orthorhombic Au6LiAg (space group Cmmm), [010] axis strained uniaxially by +1.5% | hybrid DFT (HSE06) | volume: 17 Å³/atom
rhombohedral Li2NaInCl6 (space group R3), lattice fixed to that of Li2AgInCl6 | DFT-PBEsol | lowest optical phonon at the zone centre (negative if imaginary): 90.78 cm⁻¹ | mean electronic relative permittivity: 3.176 | long-wavelength refractive index (mean over directions): 1.782 | birefringence (extraordinary less ordinary index): -0.006
rhombohedral InAl5N4As2 (space group R3), (0001) plane strained biaxially by +2.4% | PBE0 | theoretical smallest direct gap: 2.932 eV
LiInP (space group P-3m1) | PBEsol+D3(BJ) | volume: 20 Å³/atom
tetragonal VNb2CN2 (space group I4/mmm) | DFT-PBEsol | lowest optical phonon at the zone centre (negative if imaginary): 123.2 cm⁻¹
tetragonal SrAuIn2Ge (space group I4mm) | DFT-PBEsol | resistivity times mean free path, ρλ (along c): 50.11 10⁻¹⁶ Ω m²
trigonal BiSbSSe2 (space group P3m1), lattice fixed to that of InSbSSe2 | HSE06+D3(BJ) | theoretical band gap: 0.2 eV
orthorhombic SnO (space group Pmn2_1) | rev-vdW-DF2 (remark: doubtful: it relaxed to a cell whose proportions differ from the given one's by over 8%) | volume: 20 Å³/atom; vs expt.: SnO (P4/nmm): volume = 17.46 Å³/atom (diffraction)
orthorhombic WTiV2C4 (space group Pmm2) | DFT (r2SCAN) | energy of formation: -0.2 eV/atom
orthorhombic NbV2Si6 (space group C222) | DFT (r2SCAN) (remark: without LO-TO splitting) | top optical phonon: 436 cm-1
tetragonal scheelite BiVO4, [001] axis strained uniaxially by +2% | r2SCAN+D3(BJ) | volume: 13 Å³/atom; vs expt.: unstrained BiVO4 (Pbcn): volume = 13.44 Å³/atom (diffraction)
V2GaC (space group P63/mmc), +1.5% biaxial strain in the (0001) plane | DFT (r2SCAN) | volume: 12 Å³/atom
tetragonal AgHg2BS4 (space group I-4), lattice fixed to that of AgHg2BSe4 | r2SCANh | theoretical band gap: 0.7 eV
tetragonal NiAgAl4 (space group P4/mmm) | MACE-MPA-0 (machine-learned potential) | elastic constant C44: 53.42 GPa | Poisson's ratio (Hill average): 0.309 | longitudinal speed of sound in a polycrystal: 5.771 km/s | transverse speed of sound in a polycrystal: 3.036 km/s | elastic Debye temperature: 392.8 K
Ca2PdAl3 (space group R-3m) | MACE-MPA-0 (machine-learned potential) | energy of formation: -0.5 eV/atom
hexagonal ZrPdP (space group P-62m) | PET-OMat-S (machine-learned potential) | bulk modulus: 154 GPa
tetragonal CsRbNa2S2 (space group P4mm) | DFT-PBEsol | volume: 28 Å³/atom
rhombohedral Bi2ScAlO6 (space group R-3) | EV93 | theoretical smallest direct gap: 3.029 eV
rhombohedral Cs3NbSe3Te (space group R3m) | DFT (LDA) | volume: 37 Å³/atom
BaAlInO4 (space group P63) | HISS+SOC (remark: doubtful: it includes the strain energy of another functional's geometry) | energy of mixing from BaAl2O4 and BaIn2O4 in the P6322 structure: -4.808 meV/atom
HfWTi2Si4 (space group Pmm2) | DFT-PBEsol | energy of formation: -0.4 eV/atom
IrSnSe4 (space group C2/m), -1.6% biaxial strain in the (100) plane | DFT (r2SCAN) | theoretical band gap: 0.0 eV
tetragonal PdCuIn4 (space group P4/mmm) | hybrid DFT (HSE06) (remark: doubtful) | density of states within about 0.2 eV of the Fermi level: 0.279 states/eV per atom
orthorhombic Ca2IrRhN2 (space group Pmmm) | TM | density of states within about 0.4 eV of the Fermi level: 0.415 states/eV per atom